With DFT-PBEsol, we obtain for the neutral oxygen interstitial (O_i) in NaCl-type CsBr (32-atom cell, Br-rich) a formation energy of 0.94 eV.
Calculations on a wurtzite BP(10-10) slab in P6_3mc (8.3 Å film) with DFT (LDA) yield a calculated smallest direct gap of 1.717 eV. As measured, BP (F-43m) has a smallest direct gap of 4.25 eV (film, photo- and electroreflectance).
Calculations on the neutral hydrogen interstitial (H_i) in monoclinic Zn5S2Te3 in Cm (30-atom cell, from the pure elements) with DFT-PBE (remark: doubtful: it includes the strain energy of another functional's geometry) yield a formation energy of 1.62 eV.
With vdW-DF-C09, we obtain for a NaCl-type KH(110) slab (4.0 Å film) (remark: doubtful) a calculated band gap of 3.11 eV.
Calculations on ScInN2 in R-3m with PET-OMat-S (machine-learned potential) yield a shear modulus (Hill average) of 107.1 GPa, a Young's modulus (Hill average) of 267.6 GPa, an elastic constant C11 of 344.9 GPa, an elastic constant C12 of 104.8 GPa, an elastic constant C13 of 89.63 GPa and an elastic constant C33 of 344.6 GPa.
Calculations on o-ZrRuP with r²SCAN+rVV10 yield a volume of 15.2 Å³ per atom.
With rev-vdW-DF2, we obtain for CdI2-type FeBr2 a volume of 24.2 Å³ per atom. When it is measured, the volume is 25.63 Å³/atom (293 K, diffraction).
With SevenNet-l3i5 (machine-learned potential), we obtain for orthorhombic GaAl2Bi3 in Imm2 a volume of 33.8 Å³ per atom.
Calculations on tetragonal Ge2SiN4 in I-42d with DFT-PBEsol (remark: doubtful: it includes the strain energy of another functional's geometry) yield a formation energy of -0.55 eV per atom.
With EAM (force field), we obtain for CoCuAl2 in Cmmm a lowest optical phonon at the zone centre (negative if imaginary) of -145.4 cm⁻¹.
With DFT-PBE, we obtain for a monoclinic In2GaAlAs4(010) slab in Cm (4.2 Å film) a surface energy of 0.41 J/m².
Calculations on tetragonal MnCo3PtNi3 in P-4m2 with DFT-PBE yield a magnetic moment of 1.17 μB per atom.
With AM05, we obtain for a neutral manganese vacancy defect (Vac_Mn) in rhombohedral MnO in R-3m (28-atom cell) a net spin moment of the cell of 3 μB and a largest spin moment on one atom of 3.893 μB.
With PBE+D3(BJ), we obtain for a sheet of 3R-TaS2 in R3m (2 layers) a density of states within about 0.2 eV of the Fermi level of 0.734 states/eV per atom.
Calculations on a neutral zirconium interstitial (Zr_i) in Zr2InC MAX phase in P6_3/mmc (32-atom cell, from the pure elements) with DFT-r2SCAN (remark: doubtful: it includes the strain energy of another functional's geometry) yield a formation energy of 4.46 eV.
With DFT-PBEsol, we obtain for monoclinic PtPdSe4 in P2_1/c a calculated gap between filled and empty levels of 0.000 eV.
Calculations on the (11-20) surface of SnSi2Ge3 in P3m1 (6.1 Å film, hydrogen-capped) with DFT-PBEsol yield an ionization energy of 4.68 eV.
Calculations on arsenic on the sulfur site (As_S) in a sheet of Ge4Se3S (1 in 4) with DFT-HSE06 yield a work function of 4.77 eV.
With PBEsol+U, we obtain for copper on the zinc site (Cu_Zn) (site 1 of 2) in tarbuttite (HZn2PO5) (1 in 8) a net spin moment of the cell of 1 μB and a largest spin moment on one atom of 0.693 μB.
Calculations on fcc Ni with DFT-PBE yield a density of states within about 0.2 eV of the Fermi level of 1.699 states/eV per atom, a mean Fermi velocity of 2.770 10⁵ m/s, a spin polarisation near the Fermi level of -79.73 % and a largest spin moment on one atom of 0.640 μB. As measured, it has an ordered moment of 0.6 μB (fcc, for Ni, 0 K, neutron diffraction).
Calculations on a monoclinic RhMnS4(010) slab in P2_1/c (11.0 Å film) with PET-OMat-S (machine-learned potential) yield a surface energy of 0.79 J/m².
Calculations on fluorine on the oxygen site (F_O) (site 1 of 4) in monoclinic SnSiO4 in P2_1 (6.25% F) with DFT-PBEsol yield a lattice constant a of 5.407 Å, a lattice constant b of 4.126 Å, a lattice constant c of 8.182 Å, a mean distance from the doped site to its 2 nearest neighbours of 1.915 Å and a change in volume per atom of 3.540 %.
Calculations on tetragonal InGaAl2N4 in P-42m with HSE06@PBE yield a calculated widest gap near the Fermi level of 3.095 eV and a calculated gap between filled and empty levels of 3.095 eV.
With CHGNet 0.3.0 (machine-learned potential), we obtain for ferroelectric LiTaO3 a volume of 10.9 Å³ per atom. In experiments on it, the volume is 10.56 Å³/atom (diffraction).
With HSE06@PBE, we obtain for a 2D sheet of triclinic Re3Se4Cl in P-1 (2 layers) a calculated band gap of 1.75 eV. In the lab, bulk Re3Se4Cl (P-1) shows a band gap of 1.58 eV (electronic gap, exfoliated multilayer flakes).
Calculations on tin on the indium site (Sn_In) in rhombohedral InAlN2 in R-3m (25% Sn) with DFT-PBEsol yield a calculated widest gap near the Fermi level of 0.426 eV and a calculated gap between filled and empty levels of 0.000 eV. As measured, Al0.5In0.5N (alloy, wurtzite, P63mc) has an optical gap of 2.56 eV (film, sputtered on sapphire, degenerate n-type 10^20-10^21 cm-3, Burstein-Moss shifted).
Calculations on a 2D sheet of β-GaSe (2 layers) with PBE+D3(BJ) yield a cleavage energy of 0.30 J/m².
With PET-OMAD-S (machine-learned potential), we obtain for cubic Hf4CN3 in Pm-3m a shear modulus (Hill average) of 170.1 GPa, a Young's modulus (Hill average) of 419.0 GPa, an energy of mixing from HfN and HfC in the Fm-3m structure of -51.66 meV/atom, a Poisson's ratio (Hill average) of 0.232, a longitudinal speed of sound in a polycrystal of 5.945 km/s and a transverse speed of sound in a polycrystal of 3.514 km/s.
Calculations on the (001) surface of ZnAs in Pbca (11.5 Å film) with DFT-PBE yield a mean distance to the nearest neighbour of 2.448 Å, a distance between the film's outermost nuclei of 9.482 Å and a shortest distance between two atoms of 2.404 Å.
With DFT-PBEsol, we obtain for a tetragonal Ti4CN(100) slab in I-4m2 (6.2 Å film) a work function of 3.56 eV.
Calculations on monoclinic Y2TaNbO8 in P2 with DFT-PBEsol yield a density of 6.652 g/cm³, a mean distance to the nearest neighbour of 1.973 Å, a lattice constant a of 5.098 Å, a lattice constant b of 5.406 Å, a lattice constant c of 5.283 Å and a β of the conventional cell of 96.48 °.
With DFT-PBE, we obtain for hexagonal Sr6AlGaN6 in P-6 a formation energy of -0.70 eV per atom.